CaAu2GeS2Se2 [C2], -1.2% biaxial strain in the (100) plane
functional: TASK
theoretical band gap: 2.24 eV

CuCr4AlSe8 [#216], uniaxial strain ε = +2% along [110]
functional: PET-OMat-S (machine-learned potential)
volume: 21.0 Å³ per atom

Ga4Al3P6As [#160], (10-10) biaxial strain, ε_∥ = +1%, ε_⊥ = 0
functional: r2SCAN meta-GGA
hole mass (harmonic mean over directions): 0.343 m_e
energy relative to the unstrained cell: 2.575 meV/atom
mean in-plane stress, positive in tension: 2.051 GPa

Mg2Cd2ZnTe5 [#44]
functional: vdW-DF-cx
hole mass (harmonic mean over directions): 0.295 m_e

L12 LaSn3
functional: r2SCAN meta-GGA
elastic constant C44: 36.41 GPa
Poisson's ratio (Hill average): 0.293
longitudinal speed of sound in a polycrystal: 3.621 km/s
transverse speed of sound in a polycrystal: 1.958 km/s
elastic Debye temperature: 215.2 K
experiment: C44 33.5 GPa (295 K, inelastic neutron scattering), Debye temperature 205 K (calorimetric, experimental value quoted from Bucher et al.)

LaLuAl2O6 [#123]
functional: SevenNet-l3i5 (machine-learned potential)
remark: without LO-TO splitting
top optical phonon: 768 cm⁻¹

Y6Bi5S [#12]
functional: r2SCAN meta-GGA
energy of formation: -1.29 eV per atom

Ta2V2Cr7WMo4 [#121]
functional: r2SCAN meta-GGA
lattice constant a: 6.041 Å
lattice constant c: 12.11 Å
density: 10.49 g/cm³
mean distance to the nearest neighbour: 2.596 Å

VNi2Al [#123], -2% equibiaxial strain in (001)
functional: MS-PBEl
volume: 11.6 Å³ per atom

Pd2Cu3Ni2 [#160]
functional: EAM (force field)
shear modulus (Hill average): 41.48 GPa
Young's modulus (Hill average): 113.0 GPa
elastic constant C11: 208.5 GPa
elastic constant C12: 107.9 GPa
elastic constant C13: 90.68 GPa
elastic constant C33: 231.4 GPa

Pb2Zr3O8 [#12]
functional: HSE06+BSE
refractive index at 589 nm with excitons: 2.307

ScAlSi2 [#164]
functional: MACE-MPA-0 (machine-learned potential)
elastic constant C44: 41.44 GPa
Poisson's ratio (Hill average): 0.342
longitudinal speed of sound in a polycrystal: 6.510 km/s
transverse speed of sound in a polycrystal: 3.193 km/s
elastic Debye temperature: 407.4 K

LaAl2Si2 [P-3m1]
functional: WC
energy of formation: -0.43 eV per atom

Zn4InPbSi2As8 [#38]
functional: GAM
theoretical band gap: 0.00 eV

BiS [#164], shear strain of +2.4% between the [1-100] and [0001] directions
functional: DFT-LDA
remark: doubtful
density of states within about 0.4 eV of the Fermi level: 0.154 states/eV per atom

V6MoRu [#123]
functional: GGA-PBEsol
volume: 13.2 Å³ per atom

Rb2PbTe2 [Ibam]
functional: GGA-PBEsol
mean electron mass: 0.88 electron masses

TaMn2P2 [#139]
functional: LDA (VWN)
density of states within about 0.2 eV of the Fermi level: 0.926 states/eV per atom

HfZr2C2 [P3m1]
functional: MACE-MPA-0 (machine-learned potential)
volume: 15.6 Å³ per atom

C2H8BrN [C2/m], on the lattice of C2H8IN
functional: HSE06+D3
remark: doubtful
hole mass (harmonic mean over directions): 2.700 m_e

TaTiCo3Cu [#160]
functional: MACE-MPA-0 (machine-learned potential)
volume: 12.8 Å³ per atom

Y4In3GaO12 [P-1]
functional: OFR2
remark: doubtful: it includes the strain energy of another functional's geometry
energy of formation: -2.71 eV per atom

Ti5Ni6Cu [Immm]
functional: MACE-MPA-0 (machine-learned potential)
bulk modulus: 140 GPa

Mn8Te3Se5 [#8], lattice parameters set to Zn8Te3Se5 values
functional: HSE06 hybrid DFT
largest spin moment on one atom: 4.582 μB